Simulation summary

Compound & Symmetry & Case & measured & Functional & Remark & Result \\
\hline
AgAuCl$_{6}$ & No. 149 & +0.75% equibiaxial strain in (0001) & - & PBEsol0 & doubtful & calculated smallest direct gap 1.900 eV \\
beta-silver aluminate & - & uniaxial [010] strain of +0.5% & - & DFT (PBEsol) & - & calculated smallest direct gap 0.946 eV \\
MoZn$_{2}$O$_{5}$ & No. 5 & - & - & HSE06 hybrid DFT & - & calculated smallest direct gap 3.491 eV \\
rhombohedral BiBa$_{2}$SbO$_{6}$ & - & -0.5% equibiaxial strain in (0001) & - & HSE06 hybrid DFT & - & calculated smallest direct gap 4.026 eV; median optical transition energy E$_{med}$ 9.123 eV; E(ε) − E(0) 0.652 meV/atom; avg. in-plane stress (+ = tension) -1.165 GPa \\
Sn$_{2}$GeS$_{6}$ & No. 148 & constrained to the Sn$_{2}$GeSe$_{6}$ lattice & - & r2SCAN+rVV10 & - & calculated smallest direct gap 1.426 eV \\
Mn$_{6}$Te$_{5}$S & No. 146 & uniaxial [11$\bar{2}$0] strain of -0.8% & - & HISS & - & calculated smallest direct gap 1.987 eV; largest local magnetic moment (spin contribution) 4.619 μ_B \\
Cs$_{2}$O (cesium oxide) & - & atomically thin sheet & - & HSE06 hybrid DFT & - & calculated smallest direct gap 1.770 eV \\
BaMgYTaO6 & F-43m & on the lattice of BaMgLaTaO6 & - & HSE06 hybrid DFT & - & calculated smallest direct gap 4.476 eV \\
Ti$_{3}$PbO$_{7}$ & No. 11 & uniaxial [010] strain of +3% & - & HSE06 hybrid DFT & - & calculated smallest direct gap 3.638 eV \\
Ca2Zn3S3Te2 & R3m & - & - & DFT (PBEsol) & - & calculated smallest direct gap 0.621 eV \\
wurtzite GaP & P63mc & at 2 GPa & GaP (F-43m) at ambient pressure: hole mass 0.6 m_e (single value); GaP (P63mc): band gap 2.19 eV (nanostructure, film, 10 K, photoluminescence excitation) & HSE06 hybrid DFT & - & calculated smallest direct gap 2.236 eV; hole conductivity effective mass (directional harmonic mean) 0.290 m_0 \\
Mg$_{5}$TeSe$_{4}$ & No. 71 & - & - & HSE12 & - & calculated smallest direct gap 1.887 eV; hole conductivity effective mass (directional harmonic mean) 0.429 m_0 \\
ZnHgO$_{2}$ & No. 166 & -1.6% equibiaxial strain in (10$\bar{1}$0) & - & r2SCAN meta-GGA & doubtful: a label or description may not fit the structure that was computed & calculated smallest direct gap 1.260 eV \\
ZnTe (zinc telluride) & No. 160 & - & ZnTe (F-43m): shear modulus 23.5 GPa; ZnTe (cubic, F-43m): band gap 2.26 eV (300 K); ZnTe (zincblende, F-43m): Young's modulus 64 GPa (isotropic polycrystal average) & HSE06 hybrid DFT & - & calculated smallest direct gap 2.178 eV; Hill shear modulus 23.96 GPa; Hill Young's modulus E$_{H}$ 61.52 GPa; elastic stiffness coefficient c$_{11}$ 81.94 GPa; elastic stiffness coefficient c$_{12}$ 33.86 GPa; elastic stiffness coefficient c$_{13}$ 25.22 GPa \\
Mg$_{3}$S$_{2}$Te & No. 164 & - & - & r2SCAN meta-GGA & - & calculated smallest direct gap 1.644 eV \\
Na$_{2}$H$_{4}$ScO$_{4}$Cl & No. 129 & - & - & AM05 & - & calculated smallest direct gap 4.688 eV \\
O1-nickel dioxide & - & uniaxial [1$\bar{1}$00] strain of -0.8% & - & optB88-vdW & doubtful: it relaxed to a cell whose proportions differ from the given one's by over 8% & calculated smallest direct gap 1.034 eV \\
Rb2CaMgSb2 & P-4m2 & - & - & GW (G₀W₀@PBEsol) & - & calculated smallest direct gap 1.867 eV \\
Sb$_{2}$Ga$_{3}$As$_{5}$ & No. 44 & - & - & GW (G₀W₀@r2SCAN) & - & calculated smallest direct gap 1.818 eV \\
HgI & I4/mmm & -3% biaxial strain in the (001) plane, other dimensions held & - & DD-r2SCANH & - & calculated smallest direct gap 2.653 eV \\
MgPb$_{5}$Se$_{3}$Te$_{3}$ & No. 156 & - & - & r2SCAN0 & - & calculated smallest direct gap 1.865 eV \\
SnInBa$_{2}$P & No. 11 & - & - & HSE06 hybrid DFT & - & calculated smallest direct gap 0.424 eV \\
Pb$_{4}$GeS$_{2}$Se$_{3}$ & No. 166 & -1% equibiaxial strain in (11$\bar{2}$0) & - & HISS & - & calculated smallest direct gap 0.774 eV \\
CsAu (cesium auride) & No. 221 & at 4 GPa & - & GW (G₀W₀@PBE) & - & calculated smallest direct gap 1.634 eV \\